Computed values

Formula & Space group & Case & Functional & Remark & Result & experiment \\
\hline
ZnSnN$_2$ (zinc tin nitride) & No. 115 & - & PBEsol & - & total energy with respect to the R3m-ordered phase -106.9 meV atom⁻¹ & - \\
ordered Hg$_{0.5}$Cd$_{0.5}$Se & No. 156 & - & PBE0 & - & calculated lowest direct band-gap energy E$_{dir}$ 1.304 eV & - \\
intermetallic Pt$_6$Au$_5$Zn & No. 187 & -1.6% (10$\bar{1}$0) biaxial strain & PBEsol & - & c-axis length 27.57 Å; mass density 19.91 g/cm3; mean nearest-neighbour distance 2.701 Å; smallest first-neighbour distance of platinum 2.584 Å; longest center-to-vertex distance in the Pt coordination polyhedron 2.874 Å; strain component in the direction normal to (10$\bar{1}$0) 1.625 % & - \\
C2 Hf1 N3 Zr4 & No. 166 & +3.6% uniaxial deformation along [0001] & r2SCAN+rVV10 & - & density of states within about 0.2 eV of the Fermi energy 0.255 states/eV per atom & - \\
cubic tantalum nitride & - & - & r2SCAN & - & density of states within about 0.2 eV of the Fermi energy 0.405 states/eV per atom; Fermi-surface average of v$_F$ 9.830 10⁵ m/s & - \\
CsCl-type LaZn & - & - & CHGNet 0.3.0 (machine-learned potential) & without LO-TO splitting & top zone-centre optical mode 100 cm⁻¹ & - \\
ZrTiO4 & Cmmm & +3% uniaxial strain along [001] & GW (G0W0@LDA) & - & calculated bandgap energy 3.66 eV & unstrained ZrTiO4 (alloy, Pbcn): band gap 3.65 eV (diffuse reflectance at room temperature) \\
CsCl-type LiPb & - & uniaxial [110] strain of -3.6%, laterally clamped & revPBE & - & density of states within about 0.2 eV of the Fermi energy 0.361 states/eV per atom; Fermi-surface average of v$_F$ 13.28 10⁵ m/s; strain energy per atom 4.747 meV atom⁻¹; σ$_{uniaxial}$ (tensile > 0) -2.108 GPa & - \\
Pb1 Si1 & No. 119 & - & PBE & - & mass density 7.961 g/cm3; mean nearest-neighbour distance 2.900 Å; a-axis length 5.583 Å; c-axis length 3.149 Å; average distance from the Pb site to its 6 nearest neighbors 2.983 Å & - \\
Bi1 Li6 P1 & No. 187 & (0001) plane strained biaxially by +1.5%, remaining dimensions unchanged & GW (G0W0@PBE) & - & calculated lowest direct band-gap energy E$_{dir}$ 1.751 eV & - \\
Ba1 Ca1 F2 I2 & No. 160 & - & PBEsol & - & calculated bandgap energy 3.45 eV & - \\
ReWSe2Te2 & P-6m2 & - & rev-vdW-DF2 & - & calculated bandgap energy 0.00 eV & - \\
C1 Cd1 S1 Si1 & No. 156 & - & HSE06@PBE & - & calculated bandgap energy 1.54 eV & - \\
LiBiO3 & R-3c & on the lattice of LiNbO3 & HSE06@PBE & - & calculated bandgap energy 2.50 eV & unstrained LiBiO3 (Pccn): optical gap 1.63 eV (diffuse reflectance) \\
Hf1 S1 Se1 & No. 160 & - & revTPSS & doubtful: the gap is so narrow that the bands may be crossed or inverted & calculated bandgap energy 0.08 eV & - \\
Br2 Cl1 Cs1 Sc1 & No. 123 & - & PBEsol & - & a-axis length 5.361 Å; c-axis length 5.051 Å; mass density 4.268 g/cm3; mean nearest-neighbour distance 2.819 Å; smallest first-neighbour distance of scandium 2.526 Å; longest center-to-vertex distance in the Sc coordination polyhedron 2.681 Å & - \\